compound	space group	system	experiment	theory	remark	result
AlBNSb	P3m1, trigonal	-	-	LDA	-	V/N 15.2 Å³/atom
TaSiC2	P3m1, trigonal	-	-	PBEsol	-	elastic stiffness constant C33 412.3 GPa; elastic stiffness constant C44 54.65 GPa; νH 0.313; longitudinal wave velocity of the polycrystalline aggregate 6.509 km s⁻¹; transverse elastic wave velocity in the polycrystal 3.395 km s⁻¹; Debye temperature from elastic constants 492.0 K
CdMgSTe	R3m, rhombohedral	+1% biaxial strain in the (10-10) plane	-	PBE	-	frequency of the lowest Γ-point optical mode (negative values denote imaginary frequencies) 54.05 cm-1
alpha′-Ag3In	Pm-3m, cubic	-	-	PBEsol	-	ΔHf -0.05 eV atom⁻¹
InAl2AsBi2	Cm	-	-	r2SCAN	-	ΔHf -0.17 eV atom⁻¹
Ag3IBr2	P-3m1	-	-	r2SCAN	-	direction-averaged hole mass mh (harmonic mean) 0.527 mₑ; isotropic shear modulus μ (Hill approximation) 10.80 GPa; VRH-averaged elastic modulus E 29.90 GPa; elastic stiffness constant C11 57.61 GPa; elastic stiffness constant C12 35.86 GPa
beta-lithium aluminide	-	-	-	WC	-	frequency of the lowest Γ-point optical mode (negative values denote imaginary frequencies) 279.9 cm-1
MgZn2O3	Cmc2_1, orthorhombic	-2% uniaxial strain along [010]	-	SevenNet-0 (machine-learned potential)	-	V/N 12.3 Å³/atom
molybdenum diselenide	-	2D sheet, +2.25% biaxial strain in its plane	-	MS2	-	computed min. direct gap 1.306 eV
RuNiGaAl	P4mm, tetragonal	-	-	PET-OMAD-S (machine-learned potential)	-	V/N 12.6 Å³/atom
AuTe2I	Pmma, orthorhombic	-0.8% uniaxial strain along [010]	-	PBE+D3	-	computed energy band gap 0.00 eV
Ga4PAs3	Pmm2	-	Ga4PAs3 (alloy, F-43m): band gap 1.72 eV (film, photoluminescence)	PBE0@PBE	-	computed energy band gap 2.26 eV
TaVO5	P21/m	+6.75% shear strain between [100] and [010]	-	AM05	doubtful	direction-averaged hole mass mh (harmonic mean) 2.483 mₑ
Sc2InN3	P-3m1, trigonal	-	-	SevenNet-0 (machine-learned potential)	-	K0 175 GPa
RbAgI2	P-3m1	at 1 GPa	-	PET-MAD-S 1.6 (machine-learned potential)	-	frequency of the lowest Γ-point optical mode (negative values denote imaginary frequencies) 56.31 cm-1
NaMgHBr2	Pmmm, orthorhombic	at 1 GPa	-	PBEsol	-	distance from H to its farthest first-shell neighbor 1.838 Å; volume change -2.911 %
LaPtSb	P-6m2	-	-	PBEsol	-	Debye temperature from elastic constants 203.9 K
SnSiGe2	R3m	+2.4% biaxial strain in the (0001) plane	-	RPBE+SOC	-	mean density of states in a window of roughly ±0.2 eV centred on EF 0.056 states/eV per atom
KCoMo2O8	C2/m, monoclinic	-	-	PBE+U	-	magnetic moment per atom 0.33 μB per atom
Ga4PAs2Sb	Pmm2	-	-	PET-OMat-S (machine-learned potential)	-	isotropic shear modulus μ (Hill approximation) 36.88 GPa; VRH-averaged elastic modulus E 91.11 GPa; νH 0.235; theoretical Vickers hardness (Hv, empirical model) 5.569 GPa; longitudinal wave velocity of the polycrystalline aggregate 4.646 km s⁻¹; transverse elastic wave velocity in the polycrystal 2.734 km s⁻¹
Na2MgCd	P6_3/mmc, hexagonal	-	-	LDA	-	elastic stiffness constant C33 27.42 GPa; elastic stiffness constant C44 5.77 GPa
Na3Li3Sb2	P3m1	-	-	r2SCAN	-	direction-averaged hole mass mh (harmonic mean) 0.440 mₑ
Hg2SeTe	P3m1	-2.4% uniaxial strain along [11-20]	-	LDA	-	strain energy per atom 2.159 meV per atom; tension-positive uniaxial stress -0.956 GPa
Zr5Bi3P	P6_3/mcm, hexagonal	-	-	PBE	-	ΔHf -0.64 eV atom⁻¹
W4S5Se3	P3m1, trigonal	-1% biaxial strain in the (0001) plane	-	GFN1-xTB (tight binding)	-	CBM effective mass 0.78 mₑ
NaLaHf2O6	P4/mmm, tetragonal	-	-	SevenNet-0 (machine-learned potential)	-	V/N 13.9 Å³/atom
nickel germanide	P2_13, cubic	-	-	PBEsol	-	density 8.622 g/cm3; mean NN distance 2.436 Å; length of lattice vector a 4.660 Å; minimum Ni–neighbor distance d_min 2.436 Å
GaAl2N3	Cm	Cm order with 44% unlike pairs	-	PET-OMAD-S (machine-learned potential)	-	E − E(Cm order, 39% unlike pairs) -0.277 meV per atom
ZrTiTe4	-	sheet, +1.5% biaxial strain in its plane	-	LDA	-	computed energy band gap 0.00 eV
Pt3Au	Pm-3m, cubic	-	-	PBEsol	-	V/N 15.4 Å³/atom
TaNbMo2Co8	P3m1, trigonal	+2% uniaxial strain along [1-100], other dimensions held	-	PBEsol	-	mean density of states in a window of roughly ±0.4 eV centred on EF 1.490 states/eV per atom; degree of spin polarisation around EF -7.06 %; maximum local spin moment 0.712 Bohr magnetons; strain energy per atom 6.833 meV per atom; tension-positive uniaxial stress 8.351 GPa
LuCN	C2/m	-	-	LDA	doubtful: it includes the strain energy of another functional's geometry	ΔHf -0.68 eV atom⁻¹